Computed values

DFT (PBEsol) run on NaAlSn2O6 (space group R3) finished: elastic Debye temperature = 569.9 K
BEEF-vdW run on Ho1 In3 (space group Pm-3m), (111)-oriented surface, t_film = 5.3 Å (remark: doubtful: the average over energy may be far from the value at the Fermi level itself, and can even change the other way) finished: density of states within about 0.2 eV of the Fermi level = 2.112 states/eV per atom
MACE-MPA-0 (machine-learned potential) run on Ag2 Co2 O6 Te1 (space group C2/m) finished: elastic Debye temperature = 267.9 K
r2SCAN meta-GGA run on Ti5CuSb2 (space group C2/c) finished: lattice constant a = 11.59 Å, lattice constant b = 10.40 Å, lattice constant c = 5.122 Å
HSE06+D3(BJ) run on Nb3Se2 (space group I4/mmm), sheet, 1 layer (remark: doubtful: it includes the strain energy of another functional's geometry) finished: formation energy = -0.56 eV per atom
DFT (PBEsol) run on Mg4 Sc1 Zn5 (space group P4/mmm), (110)-oriented surface, t_film = 4.6 Å (remark: doubtful: the cells may differ in a second way, such as a distortion that only some of them made, so their differences needn't come from the stated change) finished: surface energy = 0.89 J/m²
rev-vdW-DF2 run on La2 Pt1 Se1 (space group P63/mmc) finished: density of states within about 0.2 eV of the Fermi level = 0.483 states/eV per atom
r2SCAN+D3(BJ)-ATM run on Al1 O4 W1 (space group C2/m), tungsten-site rhenium, 1 in every 6 substituted finished: net spin moment of the cell = 1 μB, largest spin moment on one atom = 0.461 μB
DFT (PBEsol) run on Au4 Y1 Zn3 (space group R-3m) finished: volume = 17.5 Å³ per atom
r2SCAN+D3(BJ)+SOC run on ordered Sn0.25Ge0.75 (space group I-42d), (110)-oriented surface, film thickness: 6.3 Å, termination: H finished: theoretical band gap = 1.31 eV
SevenNet-l3i5 (machine-learned potential) run on Ag2 Be1 Si1 Te4 (space group I-4) finished: formation energy = -0.17 eV per atom
DFT (PBEsol) run on Ir2 La3 (space group R-3) finished: lattice constant a = 8.813 Å, lattice constant c = 17.08 Å
r2SCAN+rVV10 run on NiAgZn4 (space group C2/m), (100) surface, 4.3 Å film finished: density of states within about 0.2 eV of the Fermi level = 0.516 states/eV per atom
r2SCAN meta-GGA run on Cd3 Hg1 S3 Se1 (space group Cm), (010)-oriented surface, t_film = 4.2 Å finished: ionization potential = 6.18 eV
DFT (PBEsol) run on Bi2 Mo1 O6 (space group C2/m) finished: volume = 13.6 Å³ per atom [experimental value: Bi2 Mo1 O6 (Pca21): volume = 13.59 Å³/atom (diffraction)]
DFT (PBEsol) run on MgRuNiGa (space group F-43m), neutral Mg-on-Ga antisite, 32-atom cell, from the pure elements (remark: doubtful) finished: formation energy = 1.21 eV